First-principles data

With r2SCAN, we obtain for Pb2Hg3Rb2S8 (#2) a calculated band gap of 1.21 eV. Calculations on MoYN3 (#40) with GW (G₀W₀@r2SCAN) yield a calculated band gap of 1.97 eV. With r2SCAN, we obtain for AlNb2N (#194) a calculated band gap of 0.00 eV. With WC, we obtain for VTiMnSe4 (#8) (udud magnetic order) a calculated band gap of 0.00 eV. With HSE06, we obtain for GaCoLuO4 (#8) a calculated band gap of 3.03 eV. With LDA, we obtain for Mg4Au3In (R-3m) a calculated band gap of 0.00 eV. With mBEEF, we obtain for Cu2Al2Rh (#83) (remark: doubtful: it relaxed to a cell whose proportions differ from the given one's by over 8%) a calculated band gap of 0.00 eV. Calculations on HfTiV2N4 (Pmm2) (+1.6% uniaxial strain along [001], other dimensions held) with r2SCAN yield a calculated band gap of 0.00 eV. With mTASK, we obtain for AlIn3GaN5 (#44) a calculated band gap of 1.12 eV. Calculations on ZnMnBaF6 (#149) with mBEEF yield a calculated band gap of 3.16 eV. With r2SCAN, we obtain for manganese aluminum (#123) (uniaxial [110] strain of +3%, laterally clamped) a calculated band gap of 0.00 eV. Calculations on RuIn3 (P42/mnm) (+2% biaxial strain in the (110) plane) with HSE06 yield a calculated band gap of 0.51 eV. Calculations on Al4NP2As (#156) (fixed Ga4NP2As cell) with LDA yield a calculated band gap of 0.00 eV. With OFR2, we obtain for Ni3Ru (#221) a calculated band gap of 0.00 eV. With PBEsol, we obtain for Cu4AgNi3 (#10) a calculated band gap of 0.00 eV. With PBEsol+SOC, we obtain for ULa6O12 (#148) a calculated band gap of 1.86 eV. With LDA, we obtain for ScGaN2 (#164) a calculated band gap of 2.00 eV. Calculations on La2Mn2O5 (Pbam) (on the lattice of La2Cu2O5) with HSE06 yield a calculated band gap of 0.00 eV. With GLLB-SC, we obtain for TlHBr2 (I4/mcm) (+1.5% shear strain between [110] and [001]) a calculated band gap of 4.64 eV. Calculations on GaAlTe2 (#8) (biaxially strained by +1.5% in the (001) plane) with DD-r2SCANH yield a calculated band gap of 1.52 eV. With PBEsol+U, we obtain for AgPt4Ca (#216) a calculated band gap of 0.00 eV. With PBE0, we obtain for CuKRbP (#11) a calculated band gap of 2.61 eV. With mBJ, we obtain for VLiSe2 (#160) (biaxially strained by -0.75% in the (0001) plane) a calculated band gap of 0.63 eV. With LDA (VWN), we obtain for Al6CrZr (#123) a calculated band gap of 0.00 eV. Calculations on Pt3RhCoLa (#74) with HSE06 (remark: not the ground state) yield a calculated band gap of 0.00 eV. With evGW@r2SCAN, we obtain for Sn2SeTe (#31) ([100] axis strained uniaxially by +0.8%) a calculated band gap of 0.77 eV. With HSE03, we obtain for Ca3GeO (#74) (uniaxial [100] strain of +2%, laterally clamped) a calculated band gap of 0.44 eV. Experimentally, Ca3GeO (Imma) has an optical gap of 0.8 eV (from a Tauc plot for a direct gap, at room temperature, by diffuse reflectance, on a pressed powder). With PBEsol+SOC, we obtain for Pt6CaB2 (#191) (P = 4.5 GPa) a calculated band gap of 0.00 eV. Calculations on calcium carbonate (#155) with HSE06 yield a calculated band gap of 6.98 eV. Calculations on MnGe4S5 (#79) (antiferromagnetic order between adjacent (110) planes) with HSE06 yield a calculated band gap of 0.97 eV. Calculations on OsZnPb2O6 (#87) with r2SCAN yield a calculated band gap of 0.00 eV. Calculations on CdHgZn2S4 (I-42m) with r2SCAN yield a calculated band gap of 1.40 eV.